Computed values

[r2SCAN meta-GGA] RhFe(001) slab (P4/nmm, tetragonal): γ_surf = 1.87 J m-2
[r2SCAN+U] NiSeO4 (Cmcm, orthorhombic): net spin moment = 0.00 μ_B/atom
[r2SCAN meta-GGA] Sc7CuO12 (R-3, rhombohedral): ρ = 4.06 g cm⁻³, energy relative to competing phases = 52 meV per atom, cohesive energy of the solid = 6.71 eV atom⁻¹
[a search for surface states (r2SCAN)] Hg2AgBS4 (Pmn21, orthorhombic) (remark: may differ on a face or cut of like energy): calculated surface Eg with a semi-local functional = 0.99 eV
[r2SCAN+rVV10] Ir3Pd6CsTe18 (P-31m, trigonal): ρ = 8.29 g cm⁻³, energy relative to competing phases = 31 meV per atom, cohesive energy of the solid = 3.78 eV atom⁻¹, N(EF) = 0.40 per eV per atom
[HSE06 hybrid DFT] TaGd3O4N2 (Cmc21, orthorhombic): calculated bandgap energy = 4.20 eV
[r2SCAN meta-GGA] Bi2Nb3Na (P4/mmm, tetragonal): net spin moment = 0.00 μ_B/atom
[r2SCAN meta-GGA] Mo4LaNa3O12(211) slab (Im-3, cubic): γ_surf = 1.37 J m-2
[r2SCAN meta-GGA] AlGa7O12 (P-1, triclinic): net spin moment = 0.00 μ_B/atom
[r2SCAN meta-GGA] FeRbO3 (Pnma, orthorhombic): net spin moment = 0.00 μ_B/atom
[the study of a defect (r2SCAN, against HSE06's band edges, with one trapped carrier's self-interaction removed)] VPr3O7 (P63, hexagonal), point defect Ca_Pr: dopant formation energy ΔEf at EF = E_VBM + Eg/2 = 0.50 eV
[DFT (PBEsol)] Hg2AgPt2 (I4/mmm, tetragonal): ρ = 17.08 g cm⁻³, N(EF) = 0.32 per eV per atom
[r2SCAN meta-GGA] Al2Zn4CuLiO8(110) slab (Pm, monoclinic): γ_surf = 0.90 J m-2
[r2SCAN meta-GGA] WTi3C4 (C2/m, monoclinic): E_f = -0.79 eV atom⁻¹
[r2SCAN meta-GGA] PbZrRu2 (Fm-3m, cubic), elements: metals: ΔE for the lowest-energy site swap of two unlike atoms = 1.51 eV
[r2SCAN meta-GGA] AlRu2As (P21, monoclinic): ρ = 8.89 g cm⁻³, energy relative to competing phases = 102 meV per atom, cohesive energy of the solid = 5.19 eV atom⁻¹
[r2SCANh] trirutile Ta2ZnO6: average volume per atom = 11.4 Å3/atom; vs expt.: Ta2ZnO6 (Pbcn): volume 11.32 Å³/atom (diffraction)
[r2SCAN meta-GGA] Ge3Ru2O10 (Cmmm, orthorhombic): average volume per atom = 9.9 Å3/atom
[r2SCAN meta-GGA] Nb5N6 (Cmmm, orthorhombic): K0 = 290 GPa
[r2SCAN+rVV10] Ba5P3 (Pnma): K0 = 30 GPa
[a search for surface states (r2SCAN)] GaMg2PN4 (Pmn21, orthorhombic), face: (0 1 0): calculated combined extension of occupied and unoccupied surface states into the gap = 0.80 eV, calculated extension of filled surface states into the gap from the valence band edge = 0.20 eV, calculated energy depth to which empty surface states extend into the bandgap = 0.60 eV
[the study of doping limits (r2SCAN, against HSE06's band edges)] ScCuBaS3 (Cmcm, orthorhombic): Fermi-level limit for hole doping, measured upward from the top of the valence band = -0.56 eV, CBM energy minus n-type Fermi-level pinning energy = 0.21 eV
[r2SCAN+rVV10] NaCl-type LiBr: K0 = 30 GPa; vs expt.: bulk modulus 23.5 GPa (ultrasonic)
[r2SCAN+U] Mo3Ca2O8 (P-1, triclinic): E_f = -2.47 eV atom⁻¹
[HSE06 hybrid DFT] anatase TiO2 (I41/amd, tetragonal), element: Li: average binding energy of interstitial Li = 1.47 eV, average lithium insertion voltage = 1.47 V, ΔV/V0 on Li insertion = 6.2 %, calculated band gap after filling with lithium = 1.36 eV
[G0W0 with spin-orbit coupling] (C16H17ONSe)(C16H17O2N) (P1, triclinic): calculated bandgap energy = 4.68 eV
[r2SCAN meta-GGA] W7Ti (P4/mmm, tetragonal): E_f = -0.07 eV atom⁻¹
[HSE06 hybrid DFT] AgBa2NaTe2F2 (P-4m2, tetragonal): average volume per atom = 26.3 Å3/atom
[r2SCAN meta-GGA] Al2Ni5Co (I4/mmm, tetragonal): shear modulus = 94 GPa, Young's modulus (Y) = 244 GPa
[r2SCAN meta-GGA] NbTaNa2Te4 (P-6m2, hexagonal): r2SCAN electronic dielectric constant = 13.58
[r2SCAN+rVV10] OsTeS (Pbca, orthorhombic): K0 = 164 GPa
[r2SCAN+rVV10] In3Y9N2 (P-3m1, trigonal): calculated bandgap energy = 0.00 eV